Simulation summary

- monoclinic MnBiSe₂I (space group C2/m), Si_Bi, 16.7% Si: GW (G0W0@r²SCAN) (remark: not the ground state; doubtful) theoretical maximum bandgap in the neighbourhood of the Fermi energy 0.973 eV, theoretical gap between the highest occupied and lowest unoccupied levels 0.973 eV
- low quartz (SiO₂), Pb_Si, 1 in 9: DFT-PBEsol (remark: doubtful) theoretical maximum bandgap in the neighbourhood of the Fermi energy 3.301 eV; vs expt.: undoped SiO2 (hexagonal, P3121): band gap = 8.9 eV (direct)
- rhombohedral Cs₂Sn₂O₃ (space group R3̄m): DFT-PBEsol theoretical maximum bandgap in the neighbourhood of the Fermi energy 0.855 eV, theoretical gap between the highest occupied and lowest unoccupied levels 0.855 eV
- LiBaBO3 (space group P21/c), Pb substituting for Li, 1 in 4: PBE0-1/3 theoretical maximum bandgap in the neighbourhood of the Fermi energy 2.921 eV, theoretical gap between the highest occupied and lowest unoccupied levels 2.817 eV, net spin magnetisation per cell 1 Bohr magnetons, maximum spin magnetic moment on a single atom 0.142 Bohr magnetons
- orthorhombic ordered In₀.₇₅Al₀.₂₅N (space group Amm2): DFT-HSE06 theoretical maximum bandgap in the neighbourhood of the Fermi energy 1.202 eV, theoretical gap between the highest occupied and lowest unoccupied levels 1.202 eV
- anatase (TiO₂), Se_O, 1 in 20: DFT-HSE06 theoretical maximum bandgap in the neighbourhood of the Fermi energy 2.032 eV, theoretical gap between the highest occupied and lowest unoccupied levels 2.032 eV; vs expt.: undoped TiO2 (anatase, I41/amd): band gap = 3.2 eV
- In4Se3S (space group Imm2), neutral In interstitial, 32-atom cell: HSE06+D3(BJ) (remark: doubtful: the cells may differ in a second way, such as a distortion that only some of them made, so their differences needn't come from the stated change) theoretical maximum bandgap in the neighbourhood of the Fermi energy 0.992 eV
- hexagonal NiCl₂ (space group P6₃mc), Sb_Ni, 1 in 18: MS-PBEl theoretical maximum bandgap in the neighbourhood of the Fermi energy 1.954 eV, theoretical gap between the highest occupied and lowest unoccupied levels 0.000 eV; vs expt.: undoped NiCl2 (R-3m): band gap = 4.7 eV (single crystal, 100 K, photoconductivity)
- trigonal Zr₂N₂S (space group P3̄m1): DSH theoretical maximum bandgap in the neighbourhood of the Fermi energy 1.520 eV, theoretical gap between the highest occupied and lowest unoccupied levels 1.520 eV; vs expt.: Zr2N2S (P63/mmc): optical gap = 2.9 eV (film, nanostructure, 99 nm, ellipsometry)
- alpha-NaVO3 (space group C2/c), N substituting for O (2-fold site), 1 in 24: DFT-r2SCAN (remark: doubtful) theoretical maximum bandgap in the neighbourhood of the Fermi energy 1.867 eV; vs expt.: undoped NaVO3 (C2/c): band gap = 3.1 eV (powder, 295 K, diffuse reflectance)
- triclinic LiTaO₃ (space group P1̄): DFT-PBEsol theoretical maximum bandgap in the neighbourhood of the Fermi energy 4.271 eV, theoretical gap between the highest occupied and lowest unoccupied levels 4.271 eV; vs expt.: LiTaO3 (R3c): band gap = 4.64 eV (optical absorption edge)
- monoclinic SnGeSe₃ (space group P2₁/c), neutral Snᵢ, 40-atom cell: DFT (LDA) theoretical maximum bandgap in the neighbourhood of the Fermi energy 0.333 eV, theoretical gap between the highest occupied and lowest unoccupied levels 0.333 eV
- chalcopyrite AgGaTe₂, P_Ga, 1 in 8: DFT-HSE06 theoretical maximum bandgap in the neighbourhood of the Fermi energy 0.925 eV, theoretical gap between the highest occupied and lowest unoccupied levels 0.925 eV; vs expt.: undoped AgGaTe2 (I-42d): band gap = 1.32 eV
- SrMg2WN4 (space group Pmn21), neutral Mg interstitial, 32-atom cell: DFT-HSE06 theoretical maximum bandgap in the neighbourhood of the Fermi energy 2.107 eV, theoretical gap between the highest occupied and lowest unoccupied levels 0.821 eV
- trigonal Hf₃S₅Te (space group P31m), neutral v_Te, 54-atom cell: HSE06+D3(BJ) theoretical maximum bandgap in the neighbourhood of the Fermi energy 1.411 eV
- Cd2HgS2Se (space group I-4m2), neutral Hg-on-Cd antisite, 30-atom cell: PBEsol0 theoretical maximum bandgap in the neighbourhood of the Fermi energy 1.831 eV, theoretical gap between the highest occupied and lowest unoccupied levels 1.831 eV
- Ga2Se3 (space group I41md): DFT-r2SCAN theoretical maximum bandgap in the neighbourhood of the Fermi energy 2.290 eV, theoretical gap between the highest occupied and lowest unoccupied levels 2.290 eV; vs expt.: Ga2Se3 (β, Cc): band gap = 1.98 eV (300 K, electrical)
- trigonal CaMnF₆ (space group P312), neutral Arᵢ, 24-atom cell: DFT-HSE06 theoretical maximum bandgap in the neighbourhood of the Fermi energy 5.129 eV, theoretical gap between the highest occupied and lowest unoccupied levels 5.129 eV, net spin magnetisation per cell 9 Bohr magnetons, maximum spin magnetic moment on a single atom 2.867 Bohr magnetons
- Cd2HgZn3Se6 (space group P3m1): B3LYP theoretical maximum bandgap in the neighbourhood of the Fermi energy 1.400 eV, theoretical gap between the highest occupied and lowest unoccupied levels 1.400 eV
- tetragonal K₂AlH₅ (space group P4/mmm), neutral v_H (1-fold site), 32-atom cell: r²SCAN+D3(BJ) theoretical maximum bandgap in the neighbourhood of the Fermi energy 1.976 eV, theoretical gap between the highest occupied and lowest unoccupied levels 0.773 eV
- rhombohedral Na₂CdSnBr₆ (space group R3), neutral v_Br (site 2 of 2), 30-atom cell: DFT-HSE06 theoretical maximum bandgap in the neighbourhood of the Fermi energy 1.967 eV, theoretical gap between the highest occupied and lowest unoccupied levels 0.595 eV, net spin magnetisation per cell 1 Bohr magnetons, maximum spin magnetic moment on a single atom 0.393 Bohr magnetons
- orthorhombic MgSiO₃ (space group Imm2), S_O (site 1 of 4), 1 in 18: DFT-r2SCAN theoretical maximum bandgap in the neighbourhood of the Fermi energy 3.981 eV, theoretical gap between the highest occupied and lowest unoccupied levels 3.981 eV; vs expt.: undoped MgSiO3 (enstatite, Pbca): band gap = 8.8 eV (300 K, normal-incidence specular reflectance)
- AgNCO (space group P21/m), Se substituting for C, 1 in 8: PBE0-1/3 (remark: doubtful) theoretical maximum bandgap in the neighbourhood of the Fermi energy 3.456 eV
- rhombohedral Sr₃ZnPtO₆ (space group R3̄c): mBEEF theoretical maximum bandgap in the neighbourhood of the Fermi energy 3.110 eV, theoretical gap between the highest occupied and lowest unoccupied levels 3.110 eV
- trigonal ordered SnS₀.₈Se₁.₂ (space group P3m1), Sb_Sn (site 4 of 5), 1 in 15: mBEEF theoretical maximum bandgap in the neighbourhood of the Fermi energy 0.222 eV, theoretical gap between the highest occupied and lowest unoccupied levels 0.000 eV; vs expt.: undoped SnS0.8Se1.2 (alloy, P-3m1): optical gap = 1.53 eV (300 K, piezoreflectance)
- InGaAl3N5 (space group Cm), Zn substituting for Al (site 2 of 3), 1 in 9: DFT-HSE06 theoretical maximum bandgap in the neighbourhood of the Fermi energy 3.004 eV, theoretical gap between the highest occupied and lowest unoccupied levels 0.000 eV
- monoclinic Ba₂LaAg₅S₆ (space group C2/m), Br_S (next to 5 Ag), 1 in 12: DFT-HSE06 theoretical maximum bandgap in the neighbourhood of the Fermi energy 1.778 eV, theoretical gap between the highest occupied and lowest unoccupied levels 0.000 eV
- tetragonal Na₂TlPO₄ (space group I4̄2m), F_O, 1 in 16: DFT-HSE06 theoretical maximum bandgap in the neighbourhood of the Fermi energy 4.038 eV, theoretical gap between the highest occupied and lowest unoccupied levels 0.000 eV
- rhombohedral BaOsF₆ (space group R3̄m): HSE12 (remark: doubtful) theoretical maximum bandgap in the neighbourhood of the Fermi energy 2.860 eV
- teepleite (Na₂H₄BO₄Cl), Br_Cl, 1 in 4: DFT-HSE06 theoretical maximum bandgap in the neighbourhood of the Fermi energy 6.649 eV, theoretical gap between the highest occupied and lowest unoccupied levels 6.649 eV
- orthorhombic SiSe₂, Mn_Si, 1 in 12: HSE06+D3(BJ) theoretical maximum bandgap in the neighbourhood of the Fermi energy 1.384 eV, theoretical gap between the highest occupied and lowest unoccupied levels 0.763 eV, net spin magnetisation per cell 3 Bohr magnetons, maximum spin magnetic moment on a single atom 3.738 Bohr magnetons; vs expt.: undoped SiSe2 (phase not stated): band gap = 2.4 eV
- monoclinic Cs₂CdI₄ (space group P2₁/m), neutral v_I (3-fold site), 28-atom cell: DD-r²SCANH (remark: doubtful) theoretical maximum bandgap in the neighbourhood of the Fermi energy 2.704 eV